Simulation summary

| formula | space group | case | theory | remark | result | experimental value |
|---|---|---|---|---|---|---|
| Mg8Cd15Zn8PtO32 | C2/m | - | r2SCANh | - | computed band gap with spin-orbit coupling 0.97 eV; density 7.20 g/cm³; energy above competing phases 102 meV/atom | - |
| calcium mercury oxide CaHg2O2 | C2/c | - | r2SCAN, for its lowest face | - | surface energy 0.41 J/m²; ionisation energy of the face 5.69 eV | - |
| rhombohedral calcium monouranate | - | (01-12) face | r²SCAN | - | ionization energy 6.8 eV | - |
| Li3IrPd4Cd4In4 | Fm-3m | (110) surface | r²SCAN | - | adsorption energy of whole CH4 in r2SCAN -0.08 eV | - |
| potassium yttrium niobium chloride KYNb3Cl13 | P3 | - | r2SCAN+rVV10 | - | net magnetic moment 0.0 μB/atom | - |
| ThAgAsO | R-3m | - | r²SCAN | - | bulk modulus 106 GPa | - |
| CuSn2S4 | P4332 | - | HSE06 | - | computed least direct gap 0.41 eV | - |
| TaGaSi | Fdd2 | (110) surface | r²SCAN | - | work function 4.5 eV | - |
| K2LaSb3O10 | I41/amd | - | r2SCAN (on a learned potential's structures, which DFT didn't relax again where its forces were small, with any size correction from that potential's own relaxations) | here with no correction for the supercell's size | migration barrier for O by vacancies along the easiest path 2.91 eV | - |
| nickel scandium sulfide NiSc7S6 | R-3 | (3-2-12) face | r²SCAN | on (3−2−12), with the saddle 0.25 eV below the gas | barrier to splitting gaseous NH3 in r2SCAN 0.00 eV | - |
| Mg4Sb2O9 | P-3c1 | - | r²SCAN | - | formation energy -2.4 eV/atom | - |
| hafnium aluminum lead nitride Hf8Al2Pb2N5 | P-3m1 | - | r²SCAN | - | formation energy -1.2 eV/atom | - |
| BiCuBr4 | I41/a | - | r²SCAN | - | density 5.94 g/cm³; energy above competing phases 71 meV/atom; cohesive energy 2.52 eV/atom | - |
| Sr2Ca3Si2N6 | C2/m | (11-2) face | r²SCAN | - | surface energy 1.0 J/m2 | - |
| ScZr4Ir2Cu3Sn5 | C2 | - | HSE06 | - | computed band gap 0.3 eV | - |
| ScZrN2 | Cmmm | - | PBEsol | - | net magnetic moment 0.0 μB/atom | - |
| λ-Ta2O5 | Pbam | - | r²SCAN | - | shear modulus 95 GPa; Young's modulus 246 GPa | Ta2O5 (phase not stated): shear modulus 58 GPa (effective C44 of textured sputtered film, surface acoustic waves), Young's modulus 144 GPa (film, dual ion beam sputtered, after annealing) |
| SrBiSbO6 | P312 | - | the study of doping limits (r2SCAN, against HSE06's band edges) | - | p-type doping limit above the valence-band top 1.70 eV; n-type doping limit below the conduction-band bottom -0.82 eV | - |
| KCaY(PO4)2 | P64 | ion: Mn2+ | a hybrid's calculation of manganese's light (HSE06 ΔSCF on r2SCAN+U's structure, scaled to measurement) | - | energy of Mn²⁺'s emission 2.17 eV | - |
| PtCu7 | Fm-3m | - | r²SCAN | - | volume 12 Å³/atom | - |
| intermetallic CaPd4Au8 | I4/mmm | - | r²SCAN | - | density 14.36 g/cm³; energy above competing phases 32 meV/atom; cohesive energy 3.79 eV/atom; states at Fermi level 0.34 per eV per atom | - |
| calcium magnesium platinum phosphide Ca2MgPt7P3 | I-4m2 | - | r²SCAN | - | bulk modulus 161 GPa | - |
| AlSi2S | P-3m1 | (01-11) face | r²SCAN | - | surface energy 1.1 J/m2 | - |
| WFeAl2Si2 | Pmma | - | r²SCAN | - | bulk modulus 184 GPa | - |